InB4N5 (Imm2)
functional: r2SCAN
V/N: 7 Å^3/atom

MgGeO3 (R3, rhombohedral)
functional: HSE06+BSE
n at 589 nm including e–h interaction: 1.968
experiment: MgGeO3 (phase not stated): refractive index = 1.759 (at 589 nm, greatest principal value)

TiMo4 (C2/m, monoclinic), +1% (010) biaxial strain
functional: PBEsol
V/N: 15 Å^3/atom

YGeTaO6 (P42nm), on the lattice of ScGeTaO6
functional: revPBE0
calculated smallest direct gap: 5.252 eV

Sn2LaTaO6 (R-3, rhombohedral)
functional: r2SCAN
elastic stiffness constant C13: 31.10 GPa
elastic stiffness constant C33: 113.4 GPa
elastic stiffness constant C44: 54.12 GPa
Voigt-Reuss-Hill Poisson ratio ν_VRH: 0.318
polycrystalline longitudinal sound velocity: 3.967 km/s
aggregate shear-wave velocity VS: 2.051 km/s

PuIn2 (Cmmm, orthorhombic), +1.5% (100) biaxial strain
functional: HSEsol
remark: not the ground state; doubtful: the result may have an error that comes from the set-up or the analysis
largest local spin magnetic moment μ_spin: 5.020 μB

RbK2CoF5 (P4/mbm)
functional: PBE+U
largest local spin magnetic moment μ_spin: 2.730 μB

SbB3P3As (Cm, monoclinic)
functional: r2SCAN
ρ_calc: 3.919 g/cm3
mean distance to the closest neighbouring atom: 2.017 angstrom
a: 12.33 angstrom
b: 3.198 angstrom
c-axis lattice parameter: 6.951 angstrom
β angle of the conventional unit cell: 95.17 deg

MnFePtNi5 (P4/mmm, tetragonal)
functional: PBEsol
V/N: 11 Å^3/atom

Si2CGe (Cm, monoclinic), -1.5% (001) biaxial strain
functional: r2SCAN
N(E) within ~0.4 eV of EF: 0.122 states/eV per atom
strain energy per atom: 5.578 meV/atom
average in-plane normal stress (+ tensile, − compressive): -3.764 GPa

Pd3NiSn2Sb6 (R-3, rhombohedral)
functional: MACE-MPA-0 (machine-learned potential)
V/N: 23 Å^3/atom

C10H10Fe (P21/c), at 3 GPa
functional: rVV10
remark: without LO-TO splitting
top zone-centre optical mode: 3207 1/cm
experiment: C10H10Fe (P21/c) at ambient pressure: highest zone-centre phonon = 3105 cm⁻¹ (powder, 295 K, FTIR in KBr pellet)

MgPb4SSe4 (I4/m, tetragonal), +0.5% (001) biaxial strain
functional: PBEsol
reciprocal of the direction-averaged inverse hole effective mass: 0.178 mₑ
strain energy per atom: 0.510 meV/atom
average in-plane normal stress (+ tensile, − compressive): 0.718 GPa

3R-MoS2, +6.75% shear deformation between [11-20] and [0001]
functional: DD-r2SCANH
calculated smallest direct gap: 2.275 eV

Au4In3Sn3 (P3m1, trigonal)
functional: LDA
remark: doubtful: it includes the strain energy of another functional's geometry
ΔEf: -0.2 eV/atom

Pb3Mg2Se5 (R-3m, rhombohedral), +1% (11-20) biaxial strain
functional: r2SCAN
calculated smallest direct gap: 1.064 eV